HSE06 run on KSn(SO4)F in P-1 finished: calculated Eg^dir = 5.00 eV
r2SCAN+U run on monoclinic wolframite-type CuWO4 in P2/c, monoclinic finished: calculated Eg^dir = 1.99 eV
HSE06 run on wurtzite GaN in P63mc finished: calculated Eg^dir = 3.25 eV [observed: band gap 3.4 eV (wurtzite, at Γ)]
HSE06 run on Y2O3 in R-3c, rhombohedral finished: calculated Eg^dir = 6.16 eV, calculated fundamental gap including spin–orbit effects = 6.05 eV [observed: Y2O3 (Ia-3): band gap 5.6 eV (approximate value), band gap 5.6 eV (approximate)]
HSE06 run on Gd2SnI2 in P-3m1, trigonal finished: calculated Eg^dir = 0.71 eV
HSE06 run on ZnSiN2 in I-42d, tetragonal finished: calculated Eg^dir = 4.77 eV
HSEsol run on Cu4HfTe4 in I-42m, tetragonal finished: calculated Eg^dir = 2.30 eV, density ρ = 7.18 g/cm3, decomposition energy (negative if stable) = 27 meV per atom
HSE06 run on Mg2V4O9 in C2/c, monoclinic finished: calculated Eg^dir = 2.14 eV
r2SCANh run on SrNb6O16 in Amm2, orthorhombic finished: calculated Eg^dir = 3.68 eV, calculated fundamental gap including spin–orbit effects = 3.02 eV, density ρ = 5.08 g/cm3, decomposition energy (negative if stable) = 19 meV per atom
HSE06 run on LiGd2RuO6 in P21/c finished: calculated Eg^dir = 2.68 eV
HSE06 run on Na3BiO4 in P2/c, monoclinic finished: calculated Eg^dir = 2.85 eV, density ρ = 5.45 g/cm3, decomposition energy (negative if stable) = -62 meV per atom [observed: band gap 2.61 eV (monoclinic, powder)]
HSE06 run on Bi4ZnO9 in P2/c finished: calculated Eg^dir = 2.38 eV
HSE06 run on LiGaCl4 in P21/c, monoclinic finished: calculated Eg^dir = 6.06 eV
HSE06 run on MgTeO4 in P21/c, monoclinic finished: calculated Eg^dir = 3.44 eV, calculated fundamental gap including spin–orbit effects = 3.45 eV, density ρ = 5.38 g/cm3, decomposition energy (negative if stable) = -51 meV per atom
HSE06 run on Li2HgSiO4 in I-42m, tetragonal finished: calculated Eg^dir = 3.82 eV, calculated fundamental gap including spin–orbit effects = 2.77 eV, density ρ = 5.71 g/cm3, decomposition energy (negative if stable) = 20 meV per atom
r2SCAN0 run on Sr3GeO5 in I4/mcm, tetragonal finished: calculated Eg^dir = 5.70 eV, density ρ = 5.27 g/cm3, decomposition energy (negative if stable) = 24 meV per atom
r2SCAN+rVV10 run on tetradymite-type Sb2Te2Se finished: calculated Eg^dir = 0.19 eV [observed: band gap 0.34 eV (296 K, optical transmission)]
r2SCAN+U run on MnWO4 in P2/c finished: calculated Eg^dir = 2.68 eV
HSE06 run on Y3GaS6 in Cmc21, orthorhombic finished: calculated Eg^dir = 3.08 eV, calculated fundamental gap including spin–orbit effects = 3.05 eV [observed: band gap 2.88 eV (powder, optical absorption edge)]
r2SCAN run on GaVO4 in I-4, tetragonal finished: calculated Eg^dir = 3.98 eV
HSE06 run on AgCd2AlS4 in I-42m finished: calculated Eg^dir = 2.53 eV
HSE06 run on ZnAlAsS in R3m, rhombohedral finished: calculated Eg^dir = 2.27 eV, calculated fundamental gap including spin–orbit effects = 2.17 eV
HSE06 run on Ba4MgSi2N6 in Fddd finished: calculated Eg^dir = 2.71 eV, calculated fundamental gap including spin–orbit effects = 2.56 eV
HSE06 run on orthorhombic NaTaO3 in Pnma, orthorhombic finished: calculated Eg^dir = 4.21 eV, calculated fundamental gap including spin–orbit effects = 4.11 eV [observed: band gap 4.0 eV (perovskite, approximate), band gap 4.0 eV (perovskite, powder, diffuse reflectance)]